Simulation summary

vdW-DF-C09 predicts that Cd4HgTe5 [Cm] has a theoretical Eg^dir of 0.467 eV. Experimentally, Cd4HgTe5 (alloy, F-43m) has a band gap of 1.05 eV (300 K, optical transmission).
PBE+U gives AlIn2O4Sc [P-3m1] (remark: doubtful) an elastic stiffness c44 of 39.98 GPa, a Voigt-Reuss-Hill Poisson ratio ν_VRH of 0.284, a polycrystalline longitudinal sound velocity of 6.103 km s⁻¹, an aggregate shear-wave velocity VS of 3.353 km s⁻¹ and an elastic-constant Debye temperature TD of 467.4 K.
PBE gives EuTe [Fm-3m] an average vF of 1.660 10⁵ m/s and a maximum local spin moment of 6.794 μ_B. In experiments on it, the ordered moment is 6.94 μB (NaCl type, for Eu, extrapolated to 0 K).
PBE gives LiMn2Te4 [Fd-3m] (spins ferromagnetic) a density of states N(E) averaged over approximately EF ± 0.4 eV of 0.478 states/eV per atom and a maximum local spin moment of 3.616 μ_B.
PBE gives Au2In3PdSn6 [Cm] a formation energy of -0.06 eV/atom.
HSE06@PBE predicts that CaZnW2O8 [P2] has a theoretical E_gap of 5.08 eV.
PBE+U predicts that O12TlV7 [C2/m] has a net spin moment of 0.60 μB/atom.
PET-MAD-S 1.6 (machine-learned potential) predicts that ordered Al0.5Ga0.5N [P-6m2] (remark: doubtful: it includes the strain energy of another functional's geometry) has a formation energy of -0.64 eV/atom.
PBE predicts that BrPTa4 [P4mm] (remark: doubtful) has a unit-cell parameter c of 10.60 Å.
PBE predicts that O6Si2Ti [C2] has a ρ of 2.399 g/cm³, an average distance from each atom to its closest neighbor of 1.653 Å, a length of lattice vector a of 9.481 Å, a b of 5.058 Å, a unit-cell parameter c of 5.776 Å and a conventional unit cell angle β of 91.19 degrees.
PBE gives NbO6Sr2Ti [P4/mmm] a density of states N(E) averaged over approximately EF ± 0.2 eV of 0.203 states/eV per atom.
LDA predicts that O4Sn3Zn [P4mm] (at 2 GPa) (remark: doubtful) has a CBM effective mass of 0.37 m_0.